rock-salt LiCl (Fm-3m), Zn substituting for Li, 1 in 27 by PBE0 → computed largest gap near E_F 4.176 eV, computed occupied-unoccupied gap 2.154 eV, net spin magnetisation per cell 1 Bohr magnetons, highest spin magnetic moment among all atomic sites 0.421 Bohr magnetons; vs experimental value: undoped LiCl (NaCl structure, Fm-3m): band gap 9.4 eV
demicheleite-(Br) (bismuth sulfobromide), iodine substitutional on sulfur, 1 of 8 replaced by PBEsol+D3 (remark: doubtful: it includes the strain energy of another functional's geometry) → ΔE_sub 0.96 eV
alpha-cristobalite SiO2 (P41212), (001) surface, 8.6 Å film by HSEsol → computed lowest direct bandgap 5.542 eV; vs experimental value: bulk SiO2 (P42/mnm): optical gap 8.75 eV (single crystal, 290 K, optical absorption threshold)
cadmium oxide (Fm-3m), neutral oxygen interstitial, Cd-rich case, periodic cell with 32 atoms by GGA-PBE (remark: doubtful) → defect formation enthalpy ΔH_f 3.54 eV